KBa<sub>2</sub>Ta<sub>3</sub>O<sub>9</sub> (space group P-3m1, trigonal) by RPBE → theoretical electronic band gap 0.00 eV
TaNb<sub>2</sub>P<sub>3</sub> (space group Immm, orthorhombic) by PBE → atomic volume 16.3 Å³ per atom
AlNbN<sub>2</sub>Br<sub>2</sub> (space group Pm, monoclinic), under biaxial strain of +1% in the (100) plane by MACE-MPA-0+D3(BJ) (machine-learned potential) (remark: doubtful: it relaxed to a cell whose proportions differ from the given one's by over 8%) → atomic volume 19.1 Å³ per atom
MgIr2Al (space group Fm-3m), on the lattice of MgIr2Si by PET-OMat-S (machine-learned potential) → lowest ω<sub>opt</sub>(Γ) (< 0 if imaginary) 153.5 cm⁻¹
Mg<sub>6</sub>WSeO<sub>12</sub> (space group R-3, rhombohedral) by PET-OMAD-S (machine-learned potential) → bulk modulus K 140 GPa
Ti<sub>3</sub>HfCN<sub>3</sub> (space group R3m, rhombohedral) by optB88-vdW → DOS within ~0.2 eV of E<sub>F</sub> 0.360 states/eV per atom
ordered Ni<sub>2</sub>Ge<sub>0.75</sub>Si<sub>0.25</sub> (space group Pmm2, orthorhombic) by r2SCAN → unit-cell parameter a 3.956 Å, b-axis lattice constant 5.011 Å, lattice parameter c 6.843 Å, crystal density 8.759 g/cm3, mean nearest-neighbour (NN) spacing 2.342 Å, minimum first-shell distance around Ge 2.275 Å
GeZrO<sub>4</sub> (space group P-4m2, tetragonal) by PBE (remark: doubtful) → hole effective mass m<sub>h</sub>* harmonically averaged over directions 1.573 m₀
Nb5C2N3 (space group R-3m) by PET-MAD-S 1.6 (machine-learned potential) → G<sub>H</sub> 97.71 GPa, Hill Young's modulus E<sub>H</sub> 260.9 GPa, stiffness matrix element C11 385.8 GPa, stiffness matrix element C12 183.0 GPa, stiffness matrix element C13 219.7 GPa, stiffness matrix element C33 356.8 GPa
wurtzite indium monophosphide, P = 0.5 GPa by GFN1-xTB (tight binding) → atomic volume 26.5 Å³ per atom; vs experiment: InP (F-43m) at ambient pressure: volume = 25.27 Å³/atom (diffraction)
GeSb<sub>2</sub>S<sub>2</sub>Te<sub>2</sub> (space group R3m, rhombohedral) by PBE+D2 (remark: doubtful: the gap is so narrow that the bands may be crossed or inverted) → theoretical electronic band gap 0.13 eV
CdCrSi (space group C2, monoclinic) by PBEsol → theoretical electronic band gap 0.00 eV